First-principles data

Y2Sc5InN8 (C2/m) was studied in SCAN0, where its theoretical maximum bandgap in the neighbourhood of the Fermi energy equals 2.313 eV and its theoretical HOMO-LUMO gap equals 2.313 eV. ordered Mg<sub>0.2</sub>Cd<sub>0.8</sub>O(001) surface (I4/m) (4.6 Å thick) was studied in HSE06, where its average nearest-neighbor distance equals 2.202 Å, its separation of the film's two opposite outermost atomic planes equals 2.325 Å and its minimum interatomic distance equals 2.083 Å. Au<sub>3</sub>CuNi<sub>2</sub>Pt<sub>6</sub>Co<sub>4</sub> (P1) was studied in HSE06 (remark: doubtful: it includes the strain energy of another functional's geometry), where its Co<sub>2</sub>Pt<sub>3</sub>NiCu<sub>2</sub>–Co<sub>2</sub>Pt<sub>3</sub>NiAu<sub>2</sub> mixing energy (C2/m endmembers as reference) equals -0.847 meV atom⁻¹. Within PET-MAD-S 1.6 (machine-learned potential), Sc4Sb2PS (Cmmm) is found to have an E<sub>form</sub> of -1.44 eV per atom. Within r²SCAN+SOC, a neutral nitrogen interstitial defect in Pt<sub>4</sub>La<sub>2</sub>GeSi<sub>3</sub> (P-4m2) (calculated in a cell of 30 atoms) is found to have an electronic density of states near the Fermi level (within about 0.4 eV) of 0.386 states/eV per atom. Ir<sub>2</sub>Ba (P4<sub>3</sub>32) was studied in SevenNet-l3i5 (machine-learned potential), where its V/N equals 26.2 A^3/atom. Within PBEsol, VCo2Ga (Fm-3m) is found to have a lattice constant a of 5.684 Å, a crystal density of 8.629 g/cm3, an average nearest-neighbor distance of 2.461 Å and a minimum interatomic distance of 2.461 Å. As measured, it has a = 5.783 Å (L2_1 cubic full Heusler, 300 K, powder XRD). YbFe4Ge2 (P42/mnm) was studied in PBEsol+SOC (remark: 4f moments left out), where its net magnetization equals 0.63 μB/atom. Within PBEsol, SnAg<sub>2</sub>BeS<sub>4</sub>(100) surface (I-4) (5.6 Å thick) is found to have an ionization potential (IP) of 5.56 eV. An iron-on-manganese substitution in Co<sub>3</sub>MnSe<sub>4</sub> (P-43m) (1/4 substitution) was studied in AM05 (remark: doubtful), where its net spin magnetic moment per cell equals 5.614 Bohr magnetons. Sn<sub>2</sub>Ta<sub>2</sub>ZrHf (Fmm2) was studied in PBEsol, where its V/N equals 20.5 A^3/atom. Within r²SCAN+SOC, CsCl-type RuV(110) surface (10.5 Å thick) is found to have a work function Φ of 4.67 eV. A neutral boron interstitial defect in SnAl<sub>5</sub>Sr<sub>5</sub> (P-6m2) (vs. pure elements, 44 atoms/cell) was studied in MACE-MPA-0 (machine-learned potential) (remark: doubtful), where its energy of formation equals 1.63 eV. A bismuth-on-selenium substitution (site 1 of 3) in Cu<sub>3</sub>SbSe<sub>4</sub> (Pmn2<sub>1</sub>) (1/16 substitution) was studied in r2SCAN, where its electronic density of states near the Fermi level (within about 0.4 eV) equals 0.417 states/eV per atom. Within r2SCAN, a gold-on-platinum substitution (site 3 of 4) in NiPt<sub>4</sub>Fe<sub>4</sub>Mn (P4mm) (dopant: Au, 25%) (remark: not the ground state) is found to have a lattice constant a of 2.746 Å, a lattice parameter c of 18.35 Å, an average distance from the dopant site to its 12 nearest neighbors of 2.773 Å and a relative change in mean atomic volume of 1.788 %. Within HISS, a 2D form of Ga<sub>2</sub>Se<sub>3</sub> (C2/m) (1L) is found to have an ionization potential (IP) of 5.95 eV. Bi substituting for Sn in BaAu2SnS4 (C2221) (1 in 4) was studied in r2SCAN, where its theoretical maximum bandgap in the neighbourhood of the Fermi energy equals 1.109 eV and its theoretical HOMO-LUMO gap equals 0.000 eV. A neutral chlorine-site vacancy (site 1 of 2) in IrCs<sub>2</sub>FCl<sub>5</sub> (I4mm) (vs. pure elements, 36 atoms/cell) was studied in SevenNet-l3i5 (machine-learned potential), where its energy of formation equals 1.74 eV. Within HSE06, TaCr<sub>3</sub>Ag<sub>2</sub>S<sub>8</sub> (R-3m) is found to have a maximum site-projected spin moment of 2.944 Bohr magnetons. Within PBEsol, NiCo<sub>2</sub>Ru(11-20) surface (P-6m2) (6.4 Å thick) is found to have a surface energy γ of 2.94 J m-2. Within r²SCAN+D3(BJ), a neutral bismuth-site vacancy (next to 1 Se and 5 Te) in Bi<sub>3</sub>Sb<sub>3</sub>Se<sub>2</sub>Te<sub>7</sub> (P1) (calculated in a cell of 30 atoms) is found to have an average outward breathing displacement of the defect's nearest neighbours of 0.015 Å and a displacement d<sub>max</sub> of the most displaced host atom of 0.530 Å. Within HISS+SOC, WN<sub>2</sub> (P6<sub>4</sub>22) is found to have a theoretical band gap of 2.02 eV. Within r2SCAN, PdTe (R3m) is found to have an electronic density of states near the Fermi level (within about 0.4 eV) of 0.436 states/eV per atom. Within HSE12, Ni6SbTe2 (I4mm) is found to have an electronic density of states near the Fermi level (within about 0.2 eV) of 0.314 states/eV per atom. Bi<sub>2</sub>In<sub>4</sub>Ba (P4<sub>2</sub>/mnm) was studied in v2-sregTM, where its electronic density of states near the Fermi level (within about 0.4 eV) equals 0.482 states/eV per atom. A (110) surface slab of PdSc (~9 Å thick, outermost Sc replaced by Hf) was studied in HSE06, where its electronic density of states near the Fermi level (within about 0.2 eV) equals 0.649 states/eV per atom. AgAu<sub>3</sub>Pd<sub>3</sub> (P6<sub>3</sub>/m) was studied in AM05, where its theoretical band gap equals 0.00 eV. Within PBEsol, a cadmium-on-silver substitution in AgPdSrBa (F-43m) (1/8 substitution) is found to have a substitutional energy of 0.08 eV. Within PET-OMat-S+D3(BJ) (machine-learned potential), Zr<sub>2</sub>Br<sub>3</sub>ClI<sub>4</sub> (P1) is found to have an E<sub>form</sub> of -1.52 eV per atom. Within PBEsol+DMFT, CoKCl<sub>3</sub>(10-10) surface (P6<sub>3</sub>/mmc) (11.8 Å thick) is found to have a largest local d moment surviving at long times in the paramagnet of 2.884 Bohr magnetons and a max. d-shell μ<sub>inst</sub> of 2.905 Bohr magnetons. Within HISS, AgRbO<sub>2</sub>(100) surface (C2/c) (6.5 Å thick) is found to have an electron affinity (EA) of 1.17 eV. CoCuSi (P-62m) was studied in LAK, where its electronic density of states near the Fermi level (within about 0.4 eV) equals 0.354 states/eV per atom.